ordered AlAs0.5P0.5 (space group P3m1), 2 + 2 superlattice
functional: MACE-MPA-0 (machine-learned potential)
volume: 22 Å³/atom

CaBr2 (space group Fm-3m)
functional: SCAN
volume: 30 Å³/atom
measured: CaBr2 (Pnnm): volume = 32.74 Å³/atom (diffraction)

CrV (space group Pm-3m), 1 + 1 superlattice
functional: DFT (PBEsol)
volume: 12 Å³/atom

WTaGeSi3 (space group Cm)
functional: DFT (PBEsol)
volume: 14 Å³/atom

ordered In0.75Ga0.25As0.5P0.5 (space group R3m), 1 + 1 superlattice
functional: PET-OMat-S (machine-learned potential)
volume: 27 Å³/atom

Zn3Mg3S4Se2 (space group R3), 1 + 1 superlattice
functional: DFT (PBEsol)
volume: 22 Å³/atom

ordered Mg0.5Zn0.5Te (space group P-4m2)
functional: DFT (PBE)
volume: 32 Å³/atom

In2GaScO6 (space group P-6m2), 1 + 1 superlattice
functional: DFT (PBEsol)
volume: 12 Å³/atom

chalcopyrite AgInSe2 (space group I-42d)
functional: DFT (PBEsol)
volume: 27 Å³/atom
measured: volume = 27.27 Å³/atom (diffraction)

ZnCdTe2 (space group P3m1), 3 + 3 superlattice
functional: MACE-MPA-0 (machine-learned potential)
volume: 33 Å³/atom

VTiMoNbSi4 (space group Pmm2), 2 + 2 superlattice
functional: MACE-MPA-0 (machine-learned potential)
volume: 15 Å³/atom

ordered Zn0.5Cd0.5Se0.5Te0.5 (space group P3m1), 4 + 4 superlattice
functional: Stillinger-Weber (force field)
volume: 28 Å³/atom

Pd2LaGe2 (space group I4/mmm)
functional: r2SCAN meta-GGA
volume: 19 Å³/atom

Al2GaTiSb4 (space group P-4m2)
functional: PET-OMat-S (machine-learned potential)
volume: 31 Å³/atom

GaBIn2P4 (space group P-4m2), 3 + 3 superlattice
functional: DFT (PBE)
volume: 21 Å³/atom

Co2Ni2SiGe3 (space group P1), 2 + 2 superlattice
functional: DFT (PBEsol)
volume: 13 Å³/atom

CdHgZn2S4 (space group P3m1), 1 + 1 superlattice
functional: DFT (PBEsol)
volume: 22 Å³/atom

ordered Cs0.5Rb0.5Br (space group P4/mmm), 1 + 1 superlattice
functional: DFT (PBE)
volume: 40 Å³/atom

ordered Ga0.5Al0.25In0.25Sb (space group Pmm2), 1 + 1 superlattice
functional: SevenNet-0 (machine-learned potential)
volume: 32 Å³/atom

ordered HgTe0.5Se0.5 (space group P3m1), 1 + 1 superlattice
functional: r2SCAN meta-GGA
volume: 33 Å³/atom

Ni4PtPdFe2 (space group Pm), 2 + 2 superlattice
functional: DFT (PBEsol)
volume: 12 Å³/atom

InI (space group Cmcm)
functional: PET-OMat-S+D3(BJ) (machine-learned potential)
volume: 36 Å³/atom
measured: volume = 37.20 Å³/atom (diffraction)

ScCdInC2 (space group P-4m2)
functional: DFT (PBE)
volume: 17 Å³/atom

ordered Ga0.5Al0.5As0.5P0.5 (space group R3m), 4 + 4 superlattice
functional: GFN1-xTB (tight binding)
volume: 22 Å³/atom

NiPtGe2 (space group Pmc2_1)
functional: PET-OMat-S (machine-learned potential)
volume: 15 Å³/atom

SnCsIClBr (space group Pmmm), 1 + 1 superlattice
functional: r2SCAN meta-GGA
volume: 41 Å³/atom

BiNaTe2 (space group I4_1/amd)
functional: AM05
volume: 32 Å³/atom

Pt2PdFe (space group P4/mmm)
functional: MACE-MPA-0 (machine-learned potential)
volume: 15 Å³/atom

ordered Cd0.25Mg0.25Zn0.5Se0.5S0.5 (space group P3m1), 4 + 4 superlattice
functional: PET-OMat-S+D3(BJ) (machine-learned potential)
volume: 23 Å³/atom

cubic Laves phase Fe2Hf
functional: DFT (PBE)
volume: 14 Å³/atom

NbTaCN (space group P-6m2), 2 + 2 superlattice
functional: DFT (PBEsol)
volume: 11 Å³/atom

ordered PdNiSe0.5S0.5Te (space group P3m1), 1 + 1 superlattice
functional: SevenNet-0 (machine-learned potential)
remark: doubtful: it relaxed to a cell whose proportions differ from the given one's by over 8%
volume: 18 Å³/atom